[r2SCAN+D3(BJ)] triclinic C12H14N4O6Zn (space group P-1), at 2 GPa: volume per atom = 8.4 Å^3/atom [measured: C12H14N4O6Zn (P-1) at ambient pressure: volume = 9.92 Å³/atom (293 K, diffraction)]
[r2SCAN+D3(BJ)] C10H8N2S (space group P-1), at 1.5 GPa: unit-cell edge length a = 5.405 Å, lattice parameter b = 7.759 Å, c = 10.10 Å, calculated density = 1.624 g cm⁻³, nearest-neighbor distance averaged over all atoms = 1.168 Å, d_min(H–first shell) = 1.077 Å [measured: C10H8N2S (P-1): a = 5.628, b = 8.359, c = 10.3 Å (120 K, X-ray diffraction, on the paper's own axes)]